Ac2CoCuO6 (space group C2/m), neutral O vacancy (site 1 of 2), 40-atom cell, from the pure elements | DFT (r2SCAN) (remark: doubtful) | formation energy E_f: 2.07 eV
Ag4Zr, (110) thin film, thickness ≈ 14 Å, indexed as {210} in the underlying cubic cell | DFT (r2SCAN) | electronic DOS in a window of about ±0.2 eV centered on the Fermi energy: 0.378 states/eV per atom
tetragonal AlFe3Si2 (110) (space group P4/mmm, tetragonal), t_film = 3.9 Å | DFT (PBEsol) | electronic DOS in a window of about ±0.2 eV centered on the Fermi energy: 1.114 states/eV per atom | electron spin polarization in an energy window around EF: -62.96 % | largest on-site spin moment: 1.694 μB
triclinic H2VSeO5 (space group P-1, triclinic) | DFT-LDA | largest on-site spin moment: 1.101 μB
monoclinic Ta2Zn3O8 (space group C2/c, monoclinic), point defect Pd_Ta, 1 of 4 replaced | DFT-LDA | calculated largest Eg near the Fermi energy: 1.565 eV | calculated energy separation between the highest filled and lowest empty states: 0.029 eV; vs observed: undoped Ta2Zn3O8 (C2/c): band gap = 4.5 eV (powder, UV-Vis diffuse reflectance)
orthorhombic ZnMg7O8 (space group Pmmm, orthorhombic), neutral point defect V_Mg (site 3 of 4), 32-atom supercell | DD-r2SCANH (remark: doubtful: the moment doesn't fit the electron count, so bands are partly filled on this k-mesh) | calculated energy separation between the highest filled and lowest empty states: 0.000 eV | M_tot per cell: 1 μB | largest on-site spin moment: 0.124 μB
orthorhombic Ni3Ba2NaO6 (space group Fmmm, orthorhombic), neutral point defect Na_i, pure-element reservoirs, 24-atom supercell | DFT (r2SCAN) | formation energy E_f: 0.24 eV
TiMo2S6 (space group Cm), sheet, 1 layer | MS-PBEl | electron affinity χ: 5.88 eV
BSe (boron monoselenide), 2D slab | hybrid DFT (HSE06) | ionization energy: 6.25 eV
cubic ZnCuAs (110) (space group F-43m, cubic), t_film = 10.1 Å | DFT-LDA | electronic DOS in a window of about ±0.2 eV centered on the Fermi energy: 0.287 states/eV per atom
SrAu11Cu (space group P-1), neutral Cu-on-Au antisite (next to 8 Au and 2 Cu), 26-atom cell | DFT (r2SCAN) | mean radial displacement of the defect's first coordination shell (positive outward): -0.095 Å | largest atomic shift in the host crystal: 0.157 Å
rhombohedral AlIn3N4 (11-20) (space group R-3m, rhombohedral), t_film = 4.8 Å | DFT (PBEsol) | surface energy per unit area: 1.91 J/m2